GaPt₂Hf₂Sb [#122] by GGA-PBEsol (remark: doubtful) → static dielectric constant 21
Ag₂LaSrP₂ [#164] by HSE (remark: doubtful: it includes the strain energy of another functional's geometry) → formation energy -0.9 eV per atom
MnAg₂SiS₃Se [#8] by PBEsol+SOC → magnetic moment 0.6 μB per atom
Si3CSn2 [Imm2], +1.5% biaxial strain in the (100) plane, other dimensions held by GGA-PBEsol (remark: without LO-TO splitting) → highest zone-center phonon 491 cm⁻¹
HgBeSi₂P₄ [#82] by DD-PBE0+SOC → calculated smallest direct gap 1.959 eV
NaCa2PO [P4/mmm] by SOGGA → elastic Debye temperature 540.2 K
Pt₃Mo [#59], -1.6% biaxial strain in the (100) plane by r²SCAN → lowest optical phonon at the zone centre (negative if imaginary) 89.82 cm⁻¹
BaSi₆N₈O [#44] by r2SCAN+SOC → volume 12 Å³ per atom
Al₂SSe₂ [#9], -1% biaxial strain in the (010) plane by r²SCAN → energy relative to the unstrained cell 1.169 meV/atom, mean in-plane stress, positive in tension -0.782 GPa
Mg₆Se₅S [#189] by r2SCAN+D4 → static dielectric constant 14
Au₄ScY₃ [#123] by GGA-PBEsol → lowest optical phonon at the zone centre (negative if imaginary) 39.33 cm⁻¹
AlB3N4 [P-43m] by DD-RSH-CAM → calculated band gap 5.8 eV
AuAg₃La [#44] by GGA-PBEsol → volume 21 Å³ per atom
Zn₂Hg₂CdTe₅ [#160] by r²SCAN → electron effective mass 0.04 electron masses
4H-silver, -2% biaxial strain in the (0001) plane by PET-OMAD-S (machine-learned potential) → volume 16 Å³ per atom; vs experimental value: unstrained Ag (P63/mmc): volume 18.04 Å³/atom (diffraction)
magnesium metaphosphate (MgP₂O₆) [#162] by HSE → volume 9 Å³ per atom
MgKRbGeO₄ [#82] by optPBE-vdW → formation energy -2.2 eV per atom
AlIrHfMg [#216] by BEEF-vdW → volume 17 Å³ per atom
Pt₂Mo [#71], -3% uniaxial strain along [010] by r²SCAN → calculated band gap 0.0 eV
MoV2 [Fd-3m] by GGA-PBEsol → calculated band gap 0.0 eV
HgBeZn2S2Se2 [P2], +4.5% shear strain between [001] and [010] by evGW@r2SCAN → calculated band gap 2.4 eV
1T-platinum disulfide by rev-vdW-DF2 → lowest optical phonon at the zone centre (negative if imaginary) 293.0 cm⁻¹
LaBi2O4Br [P4/mmm], -0.8% uniaxial strain along [100] by r²SCAN (remark: without LO-TO splitting) → highest zone-center phonon 513 cm⁻¹
AgBSeS [#9] by GW (G0W0@PBEsol) → calculated band gap 2.3 eV
Mn2FeCoNi8 [Fmmm] by r2SCAN+rVV10 (remark: not the ground state; doubtful: it includes the strain energy of another functional's geometry) → energy of mixing from MnCoNi4 and MnFeNi4 in the Pmmm structure -4.108 meV/atom
ordered Al₀.₈Ga₀.₂N [#71] by DD-PBE0 → calculated smallest direct gap 5.178 eV
AlAg₇ [#225] by GFN1-xTB (tight binding) → bulk modulus 105 GPa
Pt₃TaSc₂ [#71] by GGA-PBEsol → volume 18 Å³ per atom
Cu₂BeCl₄ [#121] by GGA-PBEsol → volume 19 Å³ per atom
BiLu₂SbO₈ [#5] by GGA-PBEsol (remark: doubtful) → static dielectric constant 19
Cu₃Ni₂Pt [#187] by MACE-MPA-0 (machine-learned potential) (remark: without LO-TO splitting) → highest zone-center phonon 249 cm⁻¹
Ge₇C [#25] by SevenNet-0 (machine-learned potential) (remark: doubtful: it relaxed to a cell whose proportions differ from the given one's by over 8%) → formation energy 0.3 eV per atom